Computed values

Ba3PtO4 (space group I4/mmm); MACE-MPA-0 (machine-learned potential); average volume per atom 19 Å³ per atom
Ta4GeSn3 (space group Cmmm); PBEsol; Debye temperature ΘD from the average sound velocity 225.1 K
Ba3CaTa2O9 (space group P-3m1), +3% shear deformation between [1-100] and [11-20]; r²SCAN+SOC; computed bandgap 3.7 eV
SrCa3Sn2O8 (space group Pm); r²SCAN0; computed lowest direct band-gap energy E_dir 5.699 eV
Mg2HfO4 (space group Fd-3m); PET-MAD-S 1.6 (machine-learned potential); average volume per atom 11 Å³ per atom
CdI2-type SiS2, biaxially strained by -1.5% in the (0001) plane; HSE06+D3; computed bandgap 2.2 eV
Cu3TaTe4 (space group P-43m); HSE06; computed bandgap 1.8 eV
In4AlN2Sb3 (space group R3m); PBEsol; lowest Γ-point phonon frequency excluding acoustic modes (imaginary reported as negative) 20.83 cm-1
hcp Ag, biaxially strained by +1% in the (11-20) plane; EAM (force field); average volume per atom 17 Å³ per atom; vs experiment: unstrained Ag (P63/mmc): volume 17.81 Å³/atom (diffraction)
TaMoSi (space group Ima2); PBEsol; average volume per atom 15 Å³ per atom
InAl3As4 (space group Pmm2); r2SCAN; lowest Γ-point phonon frequency excluding acoustic modes (imaginary reported as negative) 64.91 cm-1; Tr(κL)/3 at room temperature 26.30 W/m·K; average lattice thermal conductivity of the isotopically pure crystal at room temperature 26.35 W/m·K
Rb2Li2TeSe (space group Imma), +2% uniaxial strain along [001]; HSE06; average volume per atom 30 Å³ per atom